Calculations on orthorhombic In$_{4}$GaScN$_{6}$ [Pmm2, no. 25] with rSCAN yield a calculated smallest direct gap of 0.838 eV.

With HSE06+D3, we obtain for C3H5AuClN [P21/m] a calculated smallest direct gap of 5.042 eV.

Calculations on rhombohedral RhBO$_{3}$ [R-3c, no. 167] with DD-r2SCANH yield a calculated smallest direct gap of 2.919 eV.

With rVV10, we obtain for monoclinic C$_{8}$H$_{7}$SbS$_{2}$ [P2$_{1}$, no. 4] a calculated smallest direct gap of 0.717 eV.

With B3LYP, we obtain for CaSe [R-3m] a calculated smallest direct gap of 3.798 eV. When CaSe (phase not stated) is measured, the smallest direct gap is 4.9 eV (2 K, at X).

Calculations on tetragonal strontium dioxide [I4/mmm, no. 139] with PBEsol+D3(BJ) yield a calculated smallest direct gap of 2.751 eV.

Calculations on monoclinic Al$_{5}$BNP$_{3}$As$_{2}$ [Pm, no. 6] ((100)-plane biaxial strain: +1%) with r²SCAN yield a calculated smallest direct gap of 0.381 eV.

With vdW-DF2, we obtain for K2Cd2STeSe [Cm] (biaxial ε∥ = +0.75%, (001) plane) a calculated smallest direct gap of 1.254 eV.

Calculations on monoclinic C$_{6}$H$_{8}$P$_{2}$O$_{4}$ [P2$_{1}$/c, no. 14] with rVV10 yield a calculated smallest direct gap of 2.775 eV.

Calculations on orthorhombic Ba$_{3}$ZrTi$_{2}$O$_{9}$ [Amm2, no. 38] (at 3 GPa) with DD-RSH-CAM yield a calculated smallest direct gap of 4.650 eV.

Calculations on beta-moly disilicide [P6$_{2}$22, no. 180] (+3% [0001] uniaxial strain, lateral dimensions fixed) with r²SCAN yield a calculated smallest direct gap of 0.753 eV.

With GW (G0W0@r2SCAN), we obtain for monoclinic phenyl cyanide [Pc, no. 7] a calculated smallest direct gap of 6.188 eV.

Calculations on Cd5HgS5Te [P3m1] (at 2 GPa) with HSE06 yield a calculated smallest direct gap of 0.430 eV.

With HSE06, we obtain for monoclinic tricalcium tungstate [P2$_{1}$/c, no. 14] (+2.4% [100] uniaxial strain) a calculated smallest direct gap of 4.779 eV and a median energy of the optical transitions of 9.534 eV.

Calculations on Ca2ZnNSb [P21/m] (-0.5% biaxial strain in the (100) plane) with r²SCAN yield a calculated smallest direct gap of 1.058 eV.

With GW (G0W0@PBE), we obtain for monoclinic Mg$_{2}$CdHg$_{3}$O$_{6}$ [C2/m, no. 12] a calculated smallest direct gap of 3.055 eV.

Calculations on cubic NaBaHgSb [F-43m, no. 216] with HSE06 yield a calculated smallest direct gap of 1.343 eV, a shear modulus (Hill average) of 10.70 GPa, a Young's modulus (Hill average) of 28.27 GPa, an elastic constant C11 of 47.46 GPa, an elastic constant C12 of 15.59 GPa and an elastic constant C44 of 8.16 GPa.

With HSE06@PBE, we obtain for tetragonal Zn$_{2}$SeTe [P-4m2, no. 115] a calculated smallest direct gap of 1.877 eV. As measured, ZnSe0.5Te0.5 (alloy, F-43m) has a band gap of 2.3 eV.

With N12-SX, we obtain for tetragonal InGa$_{2}$BAs$_{4}$ [P-4m2, no. 115] a calculated smallest direct gap of 1.033 eV.

Calculations on LaGaO3 [Pm-3m] with HSE06+D3 yield a calculated smallest direct gap of 5.034 eV. Experiment gives LaGaO3 (orthorhombic perovskite, Pnma) a band gap of 4.4 eV.

With TPSS, we obtain for rhombohedral ZnH$_{12}$TeO$_{9}$ [R3, no. 146] (at 3 GPa) a calculated smallest direct gap of 4.761 eV.

Calculations on C4H6N2O4 [P-1] (at 1 GPa) with HSE06+D3 yield a calculated smallest direct gap of 4.819 eV.

With GW (G0W0@r2SCAN), we obtain for Ca2YSbO6 [Fm-3m] a calculated smallest direct gap of 5.269 eV and a median energy of the optical transitions of 10.53 eV.

Calculations on trigonal zinc fluorozirconate [P-31c, no. 163] (keeping the ZnTiF$_{6}$ lattice) with PBEsol yield a calculated smallest direct gap of 5.940 eV.

With LDA, we obtain for tungstenite (tungsten(IV) sulfide) [P6$_{3}$/mmc, no. 194] (shear strain of +3.6% between the [11-20] and [1-100] directions) a calculated smallest direct gap of 1.861 eV. In the lab, unstrained WS2 (P63/mmc) shows a smallest direct gap of 1.97 eV (spectroscopic ellipsometry).

Calculations on monoclinic B$_{8}$N$_{2}$AsP$_{3}$Sb$_{2}$ [C2, no. 5] with HSE06 yield a calculated smallest direct gap of 2.003 eV and a median energy of the optical transitions of 6.108 eV.

Calculations on monoclinic GaAl$_{7}$P$_{2}$As$_{6}$ [Pm, no. 6] ((100)-plane biaxial strain: +2%) with HSE06 yield a calculated smallest direct gap of 1.921 eV, an energy relative to the unstrained cell of 7.543 meV/atom and a mean in-plane stress, positive in tension of 2.785 GPa.

Calculations on Ba3In4O9 [R32] with r²SCAN yield a calculated smallest direct gap of 2.270 eV.

With r2SCANh, we obtain for Ga5AlB2N8 [P3m1] (at 3 GPa) a calculated smallest direct gap of 3.805 eV.

With DD-RSH-CAM, we obtain for triclinic PtSCl$_{2}$ [P-1, no. 2] ((100)-plane biaxial strain: -1.2%) a calculated smallest direct gap of 3.536 eV.

Calculations on tetragonal Ca$_{2}$HfGeO$_{6}$ [I4/m, no. 87] with HSE06 yield a calculated smallest direct gap of 6.193 eV and a median energy of the optical transitions of 11.31 eV.

Calculations on InSc3N4 [Imm2] (on the lattice of GaSc3N4) with revTPSS yield a calculated smallest direct gap of 1.826 eV.